Calculated properties

* Ga4CdAs4S in No. 8: r2SCAN+rVV10 bulk modulus 72 GPa
* BeMgSe2 in No. 122: r2SCAN bulk modulus 63 GPa
* Co12GdB6 in No. 166: r2SCAN bulk modulus 217 GPa
* rock-salt LaN in Fm-3m: r2SCAN bulk modulus 132 GPa [experiment: bulk modulus = 135 GPa (rocksalt (B1), powder, 300 K, high-pressure XRD)]